## trigonal InGaYN₃ (No. 156)
GGA-PBE results
remark: doubtful
hole effective mass (harmonic mean over directions): 0.663 m_e

## Mn5CuSe6 (R-3)
MACE-MPA-0 (machine-learned potential) results
remark: not the ground state
GH: 19.29 GPa
Young's modulus (Voigt–Reuss–Hill average): 51.95 GPa
c11: 84.79 GPa
c12: 47.68 GPa
c13: 37.00 GPa
c33: 94.31 GPa

## orthorhombic NbBiPb₂O₆ (No. 38), -3% (010) biaxial strain
GGA-PBE results
remark: doubtful
me*: 0.55 m_e

## Ir2TlGe2 (P-3m1)
PET-OMat-S (machine-learned potential) results
volume: 18.8 Å³/atom

## cubic CdKI₃ (No. 221), under 8 GPa pressure
CHGNet 0.3.0 (machine-learned potential) results
remark: without LO-TO splitting
top zone-centre optical mode: 191 1/cm

## cubic CuKH₃ (No. 221), in the unit cell of KCrH₃
GGA-PBEsol results
remark: without LO-TO splitting
top zone-centre optical mode: 891 1/cm

## rhombohedral LaGaO3 (R-3c), +1.5% biaxial strain in the (0001) plane
GGA-PBEsol results
volume: 11.9 Å³/atom
expt.: unstrained LaGaO3 (R-3c): volume 11.91 Å³/atom (diffraction)

## orthorhombic Fe₅Ni₃ (No. 35), under 12 GPa pressure
LDA results
net magnetic moment μ: 1.70 μ_B/atom
expt.: Fe0.625Ni0.375 (alloy) at ambient pressure: saturation moment per atom 1.914 μB (2 K, mean moment, mainly fcc)

## rhombohedral Mo₂As₂O (No. 166), uniaxial strain ε = -1.5% along [0001]
r²SCAN results
mean ε_trans: 0.081 %

## LuScTa2O8 (C2), -2% biaxial strain in the (001) plane
GGA-PBE results
lattice constant a: 6.735 Å
lattice constant b: 10.63 Å
c-axis lattice parameter: 5.026 Å
density: 8.554 g/cm³
average nearest-neighbor distance: 1.959 Å
shortest bond length from O to its first coordination sphere: 1.871 Å

## orthorhombic CuAl (No. 59), (010)-plane biaxial strain: +3.6%, cell clamped out of plane
EAM (force field) results
remark: doubtful: it relaxed to a cell whose proportions differ from the given one's by over 8%; without LO-TO splitting
top zone-centre optical mode: 248 1/cm

## CuPt-ordered AlGaAs₂ (No. 160), -4.5% strain along [0001], no Poisson relaxation
HSE06@PBE results
theoretical smallest valence-to-conduction band gap at the same k-point: 1.296 eV